DFT results

formula, symmetry, case, functional, remark, result, expt.
B2 cesium iodide, -, -, BLYP, -, electronic dielectric constant 2.95, electronic permittivity = 3 (table mostly at 300 K)
alpha-germanium monoselenide, "Pnma, orthorhombic", -, BLYP, it relaxed far from the starting structure, a 21.901 Å; cell parameter along the b axis 3.899 Å; lattice parameter c 5.089 Å, "a = 10.833, b = 3.836, c = 4.395 Å (orthorhombic alpha-GeSe, single crystal, 250.7 K, Pnma setting, single-crystal XRD, on the paper's own axes)"
rock-salt potassium fluoride, -, using the r2SCAN-rVV10 relaxed structure, DFT-r2SCAN, "of the electrons alone, at long wavelengths", refractive index n 1.40; birefringence 0.000, refractive index = 1.362 (at 589 nm)
sodium lutetium sulfide, "R-3m, rhombohedral", with r2SCAN cell and atomic positions, G₀W₀@r2SCAN, -, calculated Eg^dir 5.07 eV, -
B2 thallium(I) bromide, -, -, r2SCAN+D3, -, electronic dielectric constant 5.59, electronic permittivity = 5.4 (from n squared)
rock-salt EuTe, Fm-3m, -, vdW-DF-cx, -, spin moment of europium 6.81 μ_B, "ordered moment = 6.94 μB (NaCl type, for Eu, extrapolated to 0 K)"
manganese bromide, "P-3m1, trigonal", -, vdW-DF-cx, -, spin moment of manganese 4.37 μ_B, "ordered moment = 5 μB (CdI2 type, for Mn)"
Br1 Cd1 Hg1 S1, "Cmmm, orthorhombic", -, OFR2, -, E_f -0.3 eV per atom, -
antimony selenoiodide, "Pnma, orthorhombic", -, vdW-DF2, without LO-TO splitting, highest phonon wavenumber at q = 0 (without LO–TO splitting) 189 cm⁻¹, "SbSeI (Pnma): highest zone-centre phonon = 207 cm⁻¹ (film, Raman)"
Si2ON2, Cmc21, -, HSE06+D3, -, E_f -1.8 eV per atom, "formation enthalpy = -887.5 kJ/mol (sinoite, 298.15 K)"
O8 Te3 Zr1, "Ia-3, cubic", -, BLYP, -, electronic dielectric constant 4.42, -
C14 HfMn2, P63/mmc, -, vdW-DF2, -, E_f -0.3 eV per atom, "formation enthalpy = -61 kJ/mol (give or take 0.021, by direct synthesis calorimetry)"